Simulation summary

With optB88-vdW, we obtain for ScNbSe2Te2 in Pmn21, no. 31 a mean atomic volume of 28.0 Å^3/atom.
Calculations on MgZn4S5 in R3m with LDA yield a mean atomic volume of 19.3 Å^3/atom.
Calculations on Ti2TaNiPd2Ge3 in Amm2, no. 38 with PBE yield a mean atomic volume of 15.4 Å^3/atom.
Calculations on Sr2HfTiO6 in Fm-3m, no. 225 with PBE+U yield a mean atomic volume of 13.3 Å^3/atom.
Calculations on La10Sn6ICl in P-31m with PBEsol yield a mean atomic volume of 30.5 Å^3/atom.
Calculations on caesium dihydrogen phosphate (CsH2PO4) in P21/m, no. 11 with PBEsol yield a mean atomic volume of 14.5 Å^3/atom. In experiments on CsH2PO4 (P21/m), the volume is 14.67 Å³/atom (diffraction).
With PET-OMat-S (machine-learned potential), we obtain for Fe2Ni in I4/mmm, no. 139 a mean atomic volume of 11.4 Å^3/atom.
Calculations on Hf2CN in P4/mmm, no. 123 with optB88-vdW yield a mean atomic volume of 12.1 Å^3/atom.
With MEAM (force field), we obtain for MnFe2Ni3 in Pmmm, no. 47 a mean atomic volume of 11.6 Å^3/atom.
With PBEsol, we obtain for TiRuO4 in Cmmm, no. 65 a mean atomic volume of 10.4 Å^3/atom.
With MACE-MPA-0 (machine-learned potential), we obtain for MnFeB2 in Pmn21 a mean atomic volume of 7.8 Å^3/atom.
With Stillinger-Weber (force field), we obtain for HgTe in F-43m a mean atomic volume of 33.7 Å^3/atom. As measured, it has a volume of 33.50 Å³/atom (diffraction).
With PET-OMat-S (machine-learned potential), we obtain for orthorhombic MnCoSi in Pnma a mean atomic volume of 11.9 Å^3/atom. When MnCoSi (Pnma) is measured, the volume is 12.27 Å³/atom (diffraction).
With EAM (force field), we obtain for copper (Cu) in Fm-3m, no. 225 a mean atomic volume of 11.8 Å^3/atom. As measured, it has a volume of 11.60 Å³/atom (diffraction).
Calculations on Ag4CaCdN2I2 in I4/mmm, no. 139 with PBEsol (remark: doubtful) yield a mean atomic volume of 19.2 Å^3/atom.
With SevenNet-l3i5 (machine-learned potential), we obtain for ScGa2AlN4 in Cm a mean atomic volume of 9.9 Å^3/atom.
Calculations on SnZnSe2 in R3m, no. 160 with PBE+D3(BJ) yield a mean atomic volume of 26.8 Å^3/atom.
With PBE, we obtain for ZnPb3 in Pm-3m, no. 221 a mean atomic volume of 28.6 Å^3/atom.
Calculations on NaLiTaNbO6 in R3, no. 146 with MACE-MPA-0 (machine-learned potential) yield a mean atomic volume of 11.8 Å^3/atom.
Calculations on YRe2SiC in Cmcm, no. 63 with RPBE yield a mean atomic volume of 15.9 Å^3/atom.
Calculations on TiNbC2 in P2/m, no. 10 with PBEsol yield a mean atomic volume of 10.5 Å^3/atom.
Calculations on Ru2GeSi in P21, no. 4 with PBEsol yield a mean atomic volume of 13.5 Å^3/atom.
With PET-MAD-S 1.6 (machine-learned potential), we obtain for TlIn in R-3m, no. 166 a mean atomic volume of 28.2 Å^3/atom.
Calculations on Na6ZnS4 in P63mc, no. 186 with PBEsol yield a mean atomic volume of 21.2 Å^3/atom.
With PET-MAD-S 1.6+D3(BJ) (machine-learned potential), we obtain for zincblende copper monoiodide a mean atomic volume of 26.6 Å^3/atom. Measurements on it find a volume of 27.74 Å³/atom (diffraction).
With PBEsol, we obtain for ZnCdSi2O6 in Cm, no. 8 a mean atomic volume of 9.6 Å^3/atom.
Calculations on Ba2LaTaO6 in C2/m, no. 12 with SevenNet-l3i5 (machine-learned potential) yield a mean atomic volume of 16.6 Å^3/atom.
Calculations on khatyrkite (Al2Cu) with PBE yield a mean atomic volume of 14.9 Å^3/atom. Experiment gives it a volume of 14.96 Å³/atom (diffraction).
With MACE-MPA-0 (machine-learned potential), we obtain for fluorite-type PtSn2 in Fm-3m, no. 225 a mean atomic volume of 23.5 Å^3/atom. In experiments on PtSn2 (Fm-3m), the volume is 22.25 Å³/atom (diffraction).
Calculations on KAgLi2Ta2Nb2O12 in R3, no. 146 with MACE-MPA-0 (machine-learned potential) yield a mean atomic volume of 12.5 Å^3/atom.
Calculations on In3Ga2P3As2 in Cm, no. 8 with PBEsol yield a mean atomic volume of 24.7 Å^3/atom.
Calculations on MgGeO3 in C2/m with SevenNet-l3i5+D3(BJ) (machine-learned potential) yield a mean atomic volume of 10.3 Å^3/atom. Experiment gives MgGeO3 (C2/c) a volume of 10.88 Å³/atom (293 K, diffraction).